{"compound": "orthorhombic Co3NiSi8", "space_group": "Cmmm, orthorhombic", "system": "at 10 GPa", "method": "GGA-PBEsol", "lattice parameter a [Å]": 7.402, "b [Å]": 10.49, "unit-cell edge length c [Å]": 3.704, "crystallographic density D_x [g/cm^3]": 5.314, "nearest-neighbor distance averaged over all atoms [Å]": 2.259, "shortest center-to-vertex distance in the Ni coordination polyhedron [Å]": 2.284}
{"compound": "tetragonal BiSi2NbO8", "space_group": "I-4m2, tetragonal", "system": "+2.25% uniaxial strain along [001]", "method": "GGA-PBE", "lattice parameter a [Å]": 6.829, "unit-cell edge length c [Å]": 6.145, "crystallographic density D_x [g/cm^3]": 5.632, "nearest-neighbor distance averaged over all atoms [Å]": 1.751, "shortest center-to-vertex distance in the O coordination polyhedron [Å]": 1.645, "first-shell O bond distance (max.) [Å]": 1.669}
{"compound": "tetragonal GaAl2As3", "space_group": "I-4m2, tetragonal", "system": "-1% uniaxial strain along [001]", "method": "GGA-PBEsol", "lattice parameter a [Å]": 4.029, "unit-cell edge length c [Å]": 16.84, "crystallographic density D_x [g/cm^3]": 4.234, "nearest-neighbor distance averaged over all atoms [Å]": 2.454, "shortest center-to-vertex distance in the Al coordination polyhedron [Å]": 2.454, "first-shell Al bond distance (max.) [Å]": 2.456}
{"compound": "SnSiO4", "space_group": "C2", "system": "+2% uniaxial strain along [100]", "method": "GGA-PBE", "lattice parameter a [Å]": 5.425, "b [Å]": 9.375, "unit-cell edge length c [Å]": 9.029, "crystallographic density D_x [g/cm^3]": 3.049, "nearest-neighbor distance averaged over all atoms [Å]": 1.708, "shortest center-to-vertex distance in the Si coordination polyhedron [Å]": 1.622}
{"compound": "Mn6SiSnC2", "space_group": "P4/mmm", "system": "+2.4% biaxial strain in the (001) plane", "method": "GGA-PBEsol", "lattice parameter a [Å]": 5.492, "unit-cell edge length c [Å]": 3.727, "crystallographic density D_x [g/cm^3]": 7.394, "nearest-neighbor distance averaged over all atoms [Å]": 2.059, "shortest center-to-vertex distance in the Si coordination polyhedron [Å]": 2.615, "first-shell Si bond distance (max.) [Å]": 2.746}
{"compound": "monoclinic ordered Ge0.1875Si0.8125", "space_group": "Cm, monoclinic", "system": "-1% uniaxial strain along [100]", "method": "GGA-PBE", "lattice parameter a [Å]": 25.37, "b [Å]": 3.915, "unit-cell edge length c [Å]": 6.773, "crystallographic density D_x [g/cm^3]": 2.889, "nearest-neighbor distance averaged over all atoms [Å]": 2.372, "shortest center-to-vertex distance in the Si coordination polyhedron [Å]": 2.359}
{"compound": "Hg4SeTe2S", "space_group": "Pm", "system": "Pm order with 62% unlike pairs", "method": "GGA-PBEsol", "lattice parameter a [Å]": 6.254, "b [Å]": 4.437, "unit-cell edge length c [Å]": 8.892, "crystallographic density D_x [g/cm^3]": 7.865, "nearest-neighbor distance averaged over all atoms [Å]": 2.659}
{"compound": "monoclinic BST50", "space_group": "Pm, monoclinic", "system": "-1.5% uniaxial strain along [100]", "method": "GGA-PBE", "lattice parameter a [Å]": 3.974, "b [Å]": 3.969, "unit-cell edge length c [Å]": 8.148, "crystallographic density D_x [g/cm^3]": 5.385, "nearest-neighbor distance averaged over all atoms [Å]": 2.066, "shortest center-to-vertex distance in the Ti coordination polyhedron [Å]": 1.827}
{"compound": "In2Ga6Se5S3", "space_group": "P3m1", "system": "+1.6% uniaxial strain along [11-20]", "method": "PBE+D3(BJ)", "lattice parameter a [Å]": 3.771, "unit-cell edge length c [Å]": 31.76, "crystallographic density D_x [g/cm^3]": 4.788, "nearest-neighbor distance averaged over all atoms [Å]": 2.470, "shortest center-to-vertex distance in the S coordination polyhedron [Å]": 2.393, "first-shell S bond distance (max.) [Å]": 2.515}
{"compound": "tetragonal MnRuCo2Pt2Ni2", "space_group": "P4/mmm, tetragonal", "system": "-1.2% biaxial strain in the (001) plane", "method": "GGA-PBE", "lattice parameter a [Å]": 3.734, "unit-cell edge length c [Å]": 14.63, "crystallographic density D_x [g/cm^3]": 12.72, "nearest-neighbor distance averaged over all atoms [Å]": 2.538, "shortest center-to-vertex distance in the Ru coordination polyhedron [Å]": 2.462, "first-shell Ru bond distance (max.) [Å]": 2.763}
{"compound": "trigonal SnSi2Ge3", "space_group": "P3m1, trigonal", "system": "+2.4% uniaxial strain along [1-100]", "method": "GGA-PBEsol", "lattice parameter a [Å]": 4.120, "unit-cell edge length c [Å]": 9.948, "crystallographic density D_x [g/cm^3]": 4.530, "nearest-neighbor distance averaged over all atoms [Å]": 2.458, "shortest center-to-vertex distance in the Ge coordination polyhedron [Å]": 2.393, "first-shell Ge bond distance (max.) [Å]": 2.572}
{"compound": "monoclinic In3Cu5O4", "space_group": "Pm, monoclinic", "system": "at 8 GPa", "method": "GGA-PBEsol", "lattice parameter a [Å]": 5.106, "b [Å]": 5.954, "unit-cell edge length c [Å]": 5.487, "crystallographic density D_x [g/cm^3]": 7.560, "nearest-neighbor distance averaged over all atoms [Å]": 1.952, "shortest center-to-vertex distance in the O coordination polyhedron [Å]": 1.824}
{"compound": "tetragonal Ga2AlPAs2", "space_group": "I-4m2, tetragonal", "method": "GGA-PBEsol", "lattice parameter a [Å]": 3.954, "unit-cell edge length c [Å]": 16.78, "crystallographic density D_x [g/cm^3]": 4.395, "nearest-neighbor distance averaged over all atoms [Å]": 2.412, "shortest center-to-vertex distance in the P coordination polyhedron [Å]": 2.380, "first-shell P bond distance (max.) [Å]": 2.380}
{"compound": "rhombohedral Cd2SnGeO6", "space_group": "R3, rhombohedral", "system": "-1% biaxial strain in the (0001) plane", "method": "GGA-PBE", "lattice parameter a [Å]": 5.428, "unit-cell edge length c [Å]": 13.82, "crystallographic density D_x [g/cm^3]": 7.236, "nearest-neighbor distance averaged over all atoms [Å]": 2.004, "shortest center-to-vertex distance in the Ge coordination polyhedron [Å]": 1.916, "first-shell Ge bond distance (max.) [Å]": 1.962}
{"compound": "monoclinic SnPbGe2Se4", "space_group": "Pm, monoclinic", "system": "+2.25% biaxial strain in the (001) plane", "method": "rVV10", "lattice parameter a [Å]": 4.625, "b [Å]": 4.242, "unit-cell edge length c [Å]": 11.52, "crystallographic density D_x [g/cm^3]": 5.782, "nearest-neighbor distance averaged over all atoms [Å]": 2.726, "shortest center-to-vertex distance in the Se coordination polyhedron [Å]": 2.579}
{"compound": "rhombohedral Ag2TaNbO6", "space_group": "R-3, rhombohedral", "system": "+2% uniaxial strain along [0001]", "method": "GGA-PBEsol", "lattice parameter a [Å]": 5.431, "unit-cell edge length c [Å]": 14.10, "crystallographic density D_x [g/cm^3]": 8.100, "nearest-neighbor distance averaged over all atoms [Å]": 2.063, "shortest center-to-vertex distance in the Ag coordination polyhedron [Å]": 2.336, "first-shell Ag bond distance (max.) [Å]": 2.336}
{"compound": "orthorhombic cobalt monoboride", "space_group": "Pnma, orthorhombic", "system": "-1.2% uniaxial strain along [010]", "method": "GGA-PBE", "lattice parameter a [Å]": 5.204, "b [Å]": 3.028, "unit-cell edge length c [Å]": 3.934, "crystallographic density D_x [g/cm^3]": 7.474, "nearest-neighbor distance averaged over all atoms [Å]": 1.961, "shortest center-to-vertex distance in the Co coordination polyhedron [Å]": 2.093, "experiment": "CoB (Pnma): a = 5.25, b = 3.042, c = 3.956 Å (powder X-ray diffraction, on the paper's own axes); unstrained CoB (Pnma): density 7.32 g/cm³ (theoretical density)"}
{"compound": "hexagonal FeBC", "space_group": "P-6m2, hexagonal", "method": "GGA-PBE", "lattice parameter a [Å]": 2.734, "unit-cell edge length c [Å]": 3.690, "crystallographic density D_x [g/cm^3]": 5.469, "nearest-neighbor distance averaged over all atoms [Å]": 1.862}
{"compound": "BaEu4Cl10", "space_group": "I4/mmm", "method": "PBE+U", "lattice parameter a [Å]": 5.013, "unit-cell edge length c [Å]": 35.58}
{"compound": "Na2NiCr3O8", "space_group": "R-3m", "method": "PBE+U", "lattice parameter a [Å]": 6.014, "unit-cell edge length c [Å]": 15.41}
{"compound": "rhombohedral LaAgO2", "space_group": "R-3m, rhombohedral", "system": "-1% uniaxial strain along [0001]", "method": "GGA-PBEsol", "lattice parameter a [Å]": 3.808, "unit-cell edge length c [Å]": 18.00, "crystallographic density D_x [g/cm^3]": 6.141, "nearest-neighbor distance averaged over all atoms [Å]": 2.108, "shortest center-to-vertex distance in the La coordination polyhedron [Å]": 2.413, "first-shell La bond distance (max.) [Å]": 2.413}
{"compound": "monoclinic CoNi3Ge2Si2", "space_group": "Pm, monoclinic", "system": "+1.5% uniaxial strain along [001]", "method": "r²SCAN", "lattice parameter a [Å]": 5.288, "b [Å]": 3.236, "unit-cell edge length c [Å]": 5.849, "crystallographic density D_x [g/cm^3]": 7.242, "nearest-neighbor distance averaged over all atoms [Å]": 2.295, "shortest center-to-vertex distance in the Co coordination polyhedron [Å]": 2.242}
{"compound": "Ni3PdSi4", "space_group": "Pm", "system": "-2.4% uniaxial strain along [010]", "method": "GGA-PBEsol", "lattice parameter a [Å]": 5.278, "b [Å]": 3.312, "unit-cell edge length c [Å]": 5.728, "crystallographic density D_x [g/cm^3]": 6.549, "nearest-neighbor distance averaged over all atoms [Å]": 2.299, "shortest center-to-vertex distance in the Si coordination polyhedron [Å]": 2.236}
{"compound": "orthorhombic PdNiGeSi", "space_group": "Pmn21, orthorhombic", "system": "-0.5% biaxial strain in the (100) plane", "method": "GGA-PBE", "lattice parameter a [Å]": 3.368, "b [Å]": 5.698, "unit-cell edge length c [Å]": 6.016, "crystallographic density D_x [g/cm^3]": 7.646, "nearest-neighbor distance averaged over all atoms [Å]": 2.406, "shortest center-to-vertex distance in the Pd coordination polyhedron [Å]": 2.454}